Lattice constant a: calculated and measured

Mo6Ni6C (Fd-3m): calculated: DFT-PBE 10.89 Å | experiment: 10.893 Å (eta (filled Ti2Ni type)); 10.894 Å (powder, 295 K, X-ray diffraction)
KZn4P3 (R-3m): calculated: DFT-r2SCAN 4.015 Å; DFT-HSE06 4.046 Å; DFT-PBEsol 3.987 Å | experiment: 4.045 Å (200 K, diffraction)
Ag4SrAs2 (R-3m): calculated: DFT-r2SCAN 4.576 Å; DFT-PBE 4.614 Å | experiment: 4.556 Å (single crystal, single-crystal X-ray diffraction)
BaMnO3 (P63mc): calculated: RPBE 5.851 Å; BEEF-vdW 5.785 Å; DFT-PBEsol 5.641 Å | experiment: 5.672 Å (α, BaNiO3 type, X-ray diffraction); 5.7 Å (powder X-ray diffraction)